Simulation summary

monoclinic Mg2SiGeN4 [Pc, No. 7] by GGA-PBEsol → volume 11.2 Å³ per atom
rhombohedral LiLaAg2 [R-3m, No. 166] by GGA-PBEsol → volume 22.4 Å³ per atom
trigonal NbMoS3Se [P3m1, No. 156], +0.75% [11-20] uniaxial strain by rev-vdW-DF2 → volume 19.5 Å³ per atom
tetragonal ScZrZn2 [P4/mmm, No. 123] by r2SCAN+SOC → volume 18.4 Å³ per atom
rhombohedral RaSrBr4 [R-3m, No. 166] by r2SCAN+D4 → volume 37.0 Å³ per atom
h-BN by r2SCAN+rVV10 → volume 8.8 Å³ per atom [experimental value: volume = 9.04 Å³/atom (diffraction)]
monoclinic CuCdGaS3 [Cm, No. 8], (001) biaxial strain, ε = +1.5% by GGA-PBEsol → volume 20.5 Å³ per atom
orthorhombic ordered Sn0.5Si0.125Ge0.375 [Pmm2, No. 25] by GFN1-xTB (tight binding) → volume 28.3 Å³ per atom
tetragonal ZrGeO4 [I41/a, No. 88], (001) biaxial strain, ε = -0.75% by rigid-ion Morse (force field) → volume 10.4 Å³ per atom [experimental value: unstrained ZrGeO4 (I41/a): volume = 10.41 Å³/atom (diffraction)]
cubic RuIrGa2 [Fm-3m, No. 225] by CHGNet 0.3.0 (machine-learned potential) → volume 14.1 Å³ per atom
half-Heusler TaFeSb, (111) biaxial strain, ε = +1.6% by r²SCAN → volume 17.6 Å³ per atom
tetragonal SeO2 [P42/mbc, No. 135], (001) biaxial strain, ε = -3% by MACE-MPA-0+D3(BJ) (machine-learned potential) → volume 14.0 Å³ per atom [experimental value: unstrained SeO2 (P42/mbc): volume = 14.65 Å³/atom (173 K, diffraction)]
Nb2InC MAX phase by PET-OMat-S (machine-learned potential) → volume 16.1 Å³ per atom
orthorhombic Rb2H4SeSI2 [Pmm2, No. 25] by r²SCAN → volume 33.6 Å³ per atom
PbSnSSe [P2/m] by r2SCAN+rVV10 → volume 26.6 Å³ per atom
monoclinic Na2AcYS4 [P2/m, No. 10] by PET-OMat-S (machine-learned potential) → volume 25.4 Å³ per atom